With r²SCAN, for one domain at 0 K, we obtain for LiBaRhF6 (P312) a size of the longitudinal piezoelectric coefficient d along c of 0.0 pC/N.
Calculations on Sc2GaC (P63/mmc) with PBE yield a volume of 17.4 Å³/atom.
With r²SCAN+rVV10, we obtain for AgSb2S3Br (P2_1/m, #11) a formation energy of -0.32 eV/atom.
Calculations on Sb5Te4 (C2/m, #12) (wavelength: 633, thickness: 10) with PBEsol, from the optical spectrum yield a plasma energy of the free electrons of 4.17 eV.
Calculations on Cs2MnI6 (Fm-3m, #225) with r²SCAN+rVV10 yield a density of 4.98 g/cm³, a cohesive energy of 2.61 eV/atom and a states at Fermi level of 0.315 per eV per atom.
Calculations on RaGaH3 (R3m, #160) with r²SCAN yield a magnetic moment of 0.00 μB/atom.
Calculations on shandite Rh3Sn2S2 (R-3m) with r²SCAN+rVV10 yield a formation energy of -0.57 eV/atom.
With time-dependent LDA, we obtain for Li2SeCl6 (P312) a main peak of electron energy loss by TDDFT of 21.5 eV.
With HSE06, we obtain for elpasolite Rb2NaYF6 (Fm-3m, #225) a volume of 17.7 Å³/atom. In experiments on Rb2NaYF6 (Fm-3m), the volume is 17.59 Å³/atom (diffraction).
Calculations on Li3Pt2Bi2 (P-4m2) with r²SCAN+rVV10 yield a density of 10.58 g/cm³, an energy above competing phases of 8 meV/atom, a cohesive energy of 3.68 eV/atom and a states at Fermi level of 0.37 per eV per atom.
Calculations on K3BaSbTe (Pmmn, #59) with r²SCAN+rVV10, at 300 K with vibrations yield a volume at 300 K with vibrations by r2SCAN of 38.67 Å³ per atom.
Calculations on La3Ge2Cl (Immm, #71) with r²SCAN, harmonic yield a mean force constant of Ge by r2SCAN of 82 N/m.
Calculations on Pd4AgInSi (P4/mmm, #123) with r²SCAN yield a magnetic moment of 0.00 μB/atom.
Calculations on HfZrO4 (P21212) with r²SCAN, for one domain at 0 K yield a size of the longitudinal piezoelectric coefficient d along c of 0.0 pC/N.
With r²SCAN, we obtain for Dy2OS2 (Pnma, #62) a bulk modulus of 87 GPa.
With r²SCAN, we obtain for Ba2TiMoO6 (Fm-3m, #225) a magnetic moment of 0.00 μB/atom.